First-principles data

| compound | system | functional | volume per atom [Å3/atom] | measured |
|---|---|---|---|---|
| MnP-type nickel monosilicide | +1.2% uniaxial strain along [001] | DFT-LDA | 11.6 | unstrained NiSi (Pnma): volume 12.10 Å³/atom (diffraction) |